DFT results

Formula	Symmetry	System	Method	Remark	Result	expt.
La1 Mn1 Si3	I4mm, No. 107	-	WC	-	electronic density of states near the Fermi level (within about 0.2 eV) 0.589 states/eV per atom	-
CdZn3S4	Amm2	-	DFT (PBEsol)	without LO-TO splitting	ω_max(Γ) 347 1/cm	-
Ag2CdThTe4	P2/m	-	PET-MAD-S 1.6 (machine-learned potential)	-	bulk modulus B 42 GPa	-
O3 W1	P-421m, No. 113	-	SG4	-	average volume per atom 14 Å^3/atom	O3 W1 (P21/c): volume 13.24 Å³/atom (diffraction)
In1 S2 Sc1	P63/mmc, No. 194	under biaxial strain of -1.5% in the (0001) plane	hybrid DFT (HSE06)	-	computed direct gap Eg,dir 2.188 eV; E_strain 3.566 meV/atom; average in-plane normal stress (+ tensile, − compressive) -1.728 GPa	-
inverse Heusler Ti2CoSi	-	-	TASK	-	largest on-site spin moment 1.682 μ_B	-
Ag1 Ba1 Sn3	I4mm, No. 107	-	HISS	-	electronic density of states near the Fermi level (within about 0.2 eV) 0.216 states/eV per atom	-
Ge1 I1 Te1	P-1, No. 2	-	HSE12s	-	computed band-gap energy 0.6 eV	-
Hf2Ti2SSe7	P3m1	+2% biaxial strain in the (0001) plane	r²SCAN+D3(BJ)	-	(0001) out-of-plane strain -1.086 %	-
Mg1 Nb2 Ni3	P4/mmm, No. 123	-	r²SCAN+rVV10	-	electronic density of states near the Fermi level (within about 0.2 eV) 0.671 states/eV per atom	-
Cu3 Hf1 S4	P-43m, No. 215	-	DFT (PBEsol)	-	lowest zone-center optical phonon frequency (negative if imaginary) 80.59 1/cm	-
Nb1 Ru3	P63/mmc, No. 194	-	r²SCAN+SOC	-	computed band-gap energy 0.0 eV	Nb1 Ru3 (phase not stated): band gap 0 eV (a metal, no gap)